First-principles data

Crystal & Symmetry & Case & Functional & Remark & Result & measured \\
\hline
Bi$_{3}$N$_{4}$ & - & freestanding sheet, two layers, turned 180°, N over N & PBE+D3(BJ) & - & DOS within ~0.2 eV of E$_{F}$ 0.449 states/eV per atom; binding energy per unit area between the two layers 7.414 J m⁻² & - \\
LiAuPdO2 & Imm2 & - & SevenNet-0 (machine-learned potential) & - & formation energy per atom -0.63 eV/atom & - \\
AgIn & C2/m & - & PBE & - & theoretical VBM–CBM gap 0.00 eV & - \\
SbNbC$_{2}$ & - & freestanding sheet & HSE03 & doubtful & electron affinity χ 5.12 eV & - \\
CuGaSeS & I2$_{1}$2$_{1}$2$_{1}$, #24 & 3 + 3 superlattice & PBEsol & doubtful: the gap is so narrow that the bands may be inverted & electron effective mass m* 0.05 m_e & - \\
CuAu-ordered Ga$_{2}$AsP & - & 1 + 1 superlattice & r2SCAN & - & bulk modulus B$_{0}$ 82 GPa & - \\
La$_{2}$AlGaO$_{6}$ & P4/mmm, #123 & 1 + 1 superlattice & PBE & - & theoretical VBM–CBM gap 3.47 eV & - \\
SrBaHfZrO$_{6}$ & P4mm, #99 & 1 + 1 superlattice & r2SCAN & - & volume 14.4 Å^3/atom & - \\
Zn$_{2}$Cd$_{2}$S$_{2}$TeSe & P$\bar{4}$2$_{1}$m, #113 & 2 + 2 superlattice & PBEsol & - & formation energy per atom -0.56 eV/atom & - \\
MgCdZn$_{2}$Te$_{4}$ & P3m1, #156 & 1 + 1 superlattice & PBE+D3(BJ) & - & electron effective mass m* 0.10 m_e & - \\
HfZrTaNbSe$_{8}$ & P2/m, #10 & 1 + 1 superlattice & r2SCAN+D3(BJ) & - & formation energy per atom -1.22 eV/atom & - \\
Cd$_{2}$ZnHgSe$_{2}$Te$_{2}$ & Pm, #6 & 1 + 1 superlattice & Stillinger-Weber (force field) & - & isotropic shear modulus μ (Hill approximation) 23.54 GPa; Young's modulus E in the Hill approximation 61.36 GPa; Hill-averaged Poisson ratio 0.303; longitudinal wave velocity of the polycrystalline aggregate 3.609 km/s; transverse elastic wave velocity in the polycrystal 1.918 km/s; elastic-constant Debye temperature T$_{D}$ 206.9 K & - \\
LaPd2Sb2 & P4/nmm & - & rVV10 & - & theoretical VBM–CBM gap 0.00 eV & band gap 0 eV (a metal, no gap) \\
CdHgZn$_{2}$Se$_{2}$Te$_{2}$ & Pmm2, #25 & 1 + 1 superlattice & PBEsol & - & ρ 6.350 g cm⁻³; nearest-neighbor distance averaged over all atoms 2.564 Å; cell parameter a 4.266 Å; cell length b 8.619 Å; cell parameter along the c axis 6.095 Å; average distance from Cd to its 4 nearest neighbors 2.704 Å & - \\
HfTaNbC$_{3}$ & P3m1, #156 & - & PET-OMat-S (machine-learned potential) & - & formation energy per atom -0.76 eV/atom & - \\
MgCuCo2N & P4/mmm & 2 + 2 superlattice & rSCAN & - & DOS within ~0.4 eV of E$_{F}$ 0.511 states/eV per atom; spin polarisation in the vicinity of the Fermi level -52.33 %; highest spin moment of any atom 1.928 μ_B & - \\